compound; symmetry; system; functional; remark; result; measured
(101)-oriented α-cristobalite SiO2 with a single-silanol surface concentration of 4.9 × 10¹⁴ cm⁻²; -; "surface Si atom (bonded to 3 O, and to O of the adsorbate; 1.4 Å below the adsorbate-free surface's top heavy atom) beside the adsorbed product of the step OH* + MeSO3H → O3SMe* + H2O, surface concentration Γ = 0.61 nm⁻²"; PBEsol ΔSCF on r2SCAN+rVV10 geometries; "its lab check passed, but had no case like this; the product may have lower forms"; "core-level Si 2p3/2 binding energy (from the vacuum level of the adsorbate-free surface, calibrated to one measured line) 108.83 eV; core-level Si 2p3/2 binding-energy shift (relative to the substrate's own line) 0.43 eV"; -
bare ruthenium(0001); -; "reaction HfCp(NMe2)3 → Hf(C5H5)(NMe2)2* + NMe2* (HfCp(NMe2)3 = (cyclopentadienyl)tris(dimethylamido)hafnium) at a full inhibitor layer of 3-hexyne (bound by hexyne → C6H9* + ½ H2; 3.2 per nm²), 1.57 nm² of surface per supercell"; r2SCAN+rVV10; "not checked against measurements; from a constrained structure, not a true saddle; the inhibitors move aside, over an unknown barrier"; "transition-state energy (relative to the separated reactants) 2.76 eV; activation barrier (from the adsorbed state) 3.62 eV; shift of the transition-state energy by the inhibitor (inhibited less uninhibited surface, each at its best site) 5.25 eV"; -
silicon (Si); No. 227; ordered alloy with As on 1 of 8 Si sites, electrically neutral P-43m cell of Si7As, tensile test along [111], fully relaxed apart from the imposed strain; PBEsol; -; "true tensile stress (at 1% tensile strain) 1.03 GPa; true tensile stress (at 2.5% tensile strain) 2.64 GPa; true tensile stress (at 5% tensile strain) 5.45 GPa; true tensile stress (at 7.5% tensile strain) 8.55 GPa; true tensile stress (at 10% tensile strain) 11.1 GPa; true tensile stress (at 12.5% tensile strain) 12.8 GPa"; -
AlEt3 adsorbed on a free monolayer of WSe2; -; non-dissociative adsorption, θ = 0.66 nm⁻²; HSE06-D3//r2SCAN+rVV10; "not checked against measurements; counts from the monomer, though the vapour can be largely dimers"; adsorption energy (negative if bound) -1.15 eV; -
amorphous InGaZnO4 quenched at 270 K/ps; -; "In atom (neighbours O at 2.01, 2.11, 2.15, 2.19 and 2.37 Å; nearest metal Ga at 3.00 Å; 2.38 Å from the defect) at an O vacancy (charge +2; the missing O was bonded to 1 In, 1 Ga and 2 Zn; nearest metals Ga at 2.2 Å, In at 2.4 Å, Zn at 2.7 Å, Zn at 2.9 Å and Ga at 3.3 Å)"; r2SCAN; "such values missed their lab check, which had only other elements; a learned potential made the glass; the sign means little, as η is near 1"; "quadrupole coupling C_Q of ¹¹⁵In 370 MHz; field-gradient asymmetry η 0.98"; -
AlN(10-10) passivated with one NH2 group on every outermost Al and one H atom on every outermost N; -; band of the N-H stretch of weakly hydrogen-bonded NH bonded to three Al (2 modes per cell) at the reacting site before the step N-H* + HfCl4 → N-HfCl3* + HCl, computational cell 0.9 nm² in area; r2SCAN+rVV10; rough for a hydrogen-bonded group; anharmonic wavenumber (Morse estimate) 3116 cm-1; -
tetragonal zirconium silicate (ZrSiO4); No. 141; Si-site vacancy, charge-state-specific ground-state geometry; HSE06; "a doubtful state; the supercell may bias an open shell's anisotropy; not checked against measurements"; "lowest principal value of the elastic dipole (positive if it expands the crystal) (charge -1, Fermi level at the valence band top) -2.0 eV; middle principal value of the elastic dipole (positive if it expands the crystal) (charge -1, Fermi level at the valence band top) 7.7 eV; highest principal value of the elastic dipole (positive if it expands the crystal) (charge -1, Fermi level at the valence band top) 13.6 eV"; -
cubic nickel monoaluminide (NiAl); No. 221; (111) surface plane, outer planes as cut: Ni/Al/Ni/Al at depths of 0.0/0.8/1.7/2.5 Å; r2SCAN+rVV10//rev-vdW-DF2; not checked against measurements; work function 4.5 eV; NiAl (CsCl structure (B2), Pm-3m): work function 4.81 eV ((110) face, photoemission low-energy cutoff)
isolated neutral Tc–Sn atom pair; -; energies in the center-of-mass system, collision at zero impact parameter, lowest state found; scalar-relativistic MP2; not checked against measurements; "distance of closest approach (at 10 eV) 1.725 Å; distance of closest approach (at 100 eV) 1.208 Å"; -
cubic ruthenium monosilicide (RuSi); No. 221; C trapped at a vacancy of Ru, carbon with 2 Si and 3 Ru in its coordination shell; RPBE on rescaled r2SCAN geometries; not checked against measurements; "binding energy of interstitial C to the vacancy (positive if they attract, without zero-point energy) 0.91 eV; binding energy of interstitial C to the vacancy (positive if they attract, with zero-point energy from r2SCAN) 0.92 eV"; -
HfO2 (monoclinic, (001) orientation) on SiO2 (amorphous); -; "O atom (bonded to 3 Hf at 2.02 to 2.18 Å; 2.5 Å from the defect's centre; 3.2 Å into the monoclinic HfO2 from the interface) at an O vacancy (charge 0; 1.8 Å into the monoclinic HfO2 from the interface) in a stack"; PBEsol ΔSCF on HSE06 geometries; "atoms' shifts narrowly missed their lab check; one small model of the interface"; "core-level O 1s binding-energy shift (relative to the same atom without the defect) 0.10 eV; initial-state part of the O 1s shift (relative to the same atom without the defect) 0.17 eV; final-state (screening) part of the O 1s shift (relative to the same atom without the defect) -0.07 eV"; -
cubic vanadium (V); No. 229; interstitial O, energetically preferred site, O with 6 neighboring V, referenced to O2 gas; r2SCAN; "this method missed its lab check on heats of solution; run without spin, though r2SCAN would give the crystal moments"; "solution energy (without zero-point energy) -4.79 eV; solution energy (with zero-point energy) -4.75 eV"; -
Ge2H6 adsorbed on bare Cu(111); -; coverage 1.14 per nm², reacted: split into Ge2H5 (on Cu) and H (on Cu), 1 Ge-H bond opened; rev-vdW-DF2; "the same calculation in r2SCAN+rVV10 missed its lab check; other products may be lower"; reactive adsorption energy from the gas (negative if exothermic) -1.13 eV; -
bare m-HfO2(001) surface; -; ordered monolayer of the phosphonic acid C10H6F17O3P (R-PO(OH)2 → RPO3H* + H*, R = 1H,1H,2H,2H-perfluorodecyl, H* on a surface anion), Γ = 1.9 molecules nm⁻², 1/cell; r2SCAN+rVV10 on rev-vdW-DF2 geometries; "not checked against measurements; protons moved, so the layer isn't quite the equation's product; includes a rearrangement of the surface; the reference surface relaxed to a lower form"; reaction energy per molecule (from the uncoated surface and the gas, negative if favourable) -5.45 eV; -
bare Mo(110); -; "Mo(C6H6)2 adsorbed on a full inhibitor layer of aniline (bound by aniline → C6H6N* + ½ H2; 2.6 per nm²), less one molecule per cell,, 1.54 nm² cell"; transition-state theory on r2SCAN+rVV10; "not checked against measurements; a structure isn't fully relaxed; with estimated vibrations"; "Arrhenius activation energy of molecular desorption (250 °C) 1.79 eV; log10 of the prefactor of molecular desorption in s⁻¹ (250 °C) 17.8; log10 of the rate constant of molecular desorption in s⁻¹ (150 °C) -3.6; log10 of the rate constant of molecular desorption in s⁻¹ (250 °C) 0.5; log10 of the rate constant of molecular desorption in s⁻¹ (350 °C) 3.2"; -
Ag; Fm-3m; interstitial F at the intrinsic stacking fault on (111); RPBE on rescaled r2SCAN geometries (VASP); not checked against measurements; segregation energy (on the lowest site in the fault, negative if bound) -0.112 eV; -